{"formula": "TbMn₆Sn₆", "sg": "#191", "xc": "PBE", "lattice constant a [Å]": 5.455, "c [Å]": 8.989, "experiment": "a = 5.53, c = 9.02 Å (295 K, powder X-ray diffraction)"}
{"formula": "ordered SnS₁.₂₅Se₀.₇₅", "sg": "#8", "case": "+3% uniaxial strain along [010]", "xc": "PBE+D3(BJ)", "lattice constant a [Å]": 24.13, "b-axis lattice constant [Å]": 3.846, "c [Å]": 6.417, "ρ_calc [g/cm³]": 5.048, "⟨d_NN⟩ [Å]": 2.606, "smallest first-neighbour distance of tin [Å]": 2.571}